Simulation summary

Calculations on GaHf₂Ni (P4/mmm) with DFT-LDA yield a calculated E_g of 0.00 eV.
With HSE, we obtain for Sn2SSe3 (P-3m1) (on the lattice of Pt2SSe3) a calculated E_g of 0.41 eV.
With B3LYP, we obtain for Al₂GaP₃ (Imm2) a calculated E_g of 2.91 eV.
Calculations on Al₃InP₂Sb₂ (R3m) with optB88-vdW yield a calculated E_g of 0.43 eV.
With revPBE0, we obtain for GeHf₂O₈Sn (Cmm2) a calculated E_g of 5.08 eV.
Calculations on Bi₄CdSr₄Zn (Cm) with HSE yield a calculated E_g of 0.41 eV.
Calculations on GaIn₃Mg₂Pd₆ (Cmmm) with HSE12s yield a calculated E_g of 0.00 eV.
With HSE, we obtain for In₅Mg₃Ni₄ (P4̄3m) a calculated E_g of 0.00 eV.
With SG4, we obtain for Cu₂InPt (I4/mmm) (at the lattice parameters of Rh₂PtIn) a calculated E_g of 0.00 eV.
Calculations on Ti3AlCN (P-3m1) with HISS yield a calculated E_g of 0.00 eV.
Calculations on Pd₃W (I4/mmm) (uniaxial strain ∥ [110]: +2%, transverse dimensions constant) with HISS yield a calculated E_g of 0.00 eV.
With HSE, we obtain for tetragonal PTO a calculated E_g of 3.06 eV.
With GGA-PBEsol, we obtain for Ag2SiSe3 (Cmc21) a calculated E_g of 0.40 eV.
As measured, AlGa3N4 (alloy, P63mc) has a band gap of 3.95 eV (film, 106 nm, 300 K, spectroscopic ellipsometry). Calculations on AlGa₃N₄ (Pmm2) with GGA-PBEsol yield a calculated E_g of 2.20 eV.
With EV93, we obtain for BaF₆KLa (P3) a calculated E_g of 6.44 eV.
Calculations on Al₂Co₂GeSi (Imma) with PBEsol+SOC yield a calculated E_g of 0.00 eV.
With HSE, we obtain for GaIn₃N₂Sb₂ (Cm) a calculated E_g of 0.00 eV.
With HSE, we obtain for BiF₆Ga (R3̄) (at the lattice parameters of BiInF₆) (remark: doubtful: a control may not isolate what it is meant to, or may not be quite as described) a calculated E_g of 5.78 eV.
With PBEsol+DMFT, we obtain for AlIrRuTa (Pmmm) a calculated E_g of 0.00 eV.
Calculations on CuLaNiZn (R3m) with HSE yield a calculated E_g of 0.00 eV.
With HSE, we obtain for Al₂As₃In₅P₄ (R3m) (at the lattice parameters of Ga₅Al₂P₄As₃) a calculated E_g of 1.36 eV.
Experimentally, TeO3 (R-3c) has an optical gap of 3.1 eV (at an unstated temperature, by diffuse reflectance). Calculations on TeO3 (R-3c) with DD-PBE0 yield a calculated E_g of 3.20 eV.
With HSE, we obtain for Al₆Nb₂Ni₃Rh (I4mm) a calculated E_g of 0.00 eV.
With GGA-PBEsol, we obtain for CSn₇ (Pmm2) (uniaxial strain ∥ [001]: +1.5%, transverse dimensions constant) a calculated E_g of 0.00 eV.
With WC, we obtain for Al₂AsCuS₂ (I4̄m2) (at the lattice parameters of CuGa₂AsS₂) a calculated E_g of 0.79 eV.
In experiments on MoNi4 (I4/m), the band gap is 0 eV (metallic, no gap). With r²SCAN, we obtain for MoNi4 (R-3m) a calculated E_g of 0.00 eV.
Calculations on MoS₅TeW₂ (P3m1) with r2SCAN+D3(BJ) yield a calculated E_g of 0.40 eV.
Calculations on Rb6OTe2 (Fm-3m) (on the lattice of Cs6OTe2) with DD-r2SCANH yield a calculated E_g of 2.82 eV.
In the lab, unstrained IrMo3 (Pm-3n) shows a band gap of 0 eV (a metal, no gap). Calculations on A15 IrMo₃ (under uniaxial strain of +2% in the [111] direction) with HSE yield a calculated E_g of 0.00 eV.
With DFT-LDA, we obtain for I₆IrLiRb₂ (P3̄m1) a calculated E_g of 1.24 eV.
With PBEsol0, we obtain for barium zincate (P3₁21) a calculated E_g of 4.72 eV.
Calculations on Ba2ScO3Cl (P4/nmm) with M06 yield a calculated E_g of 5.58 eV.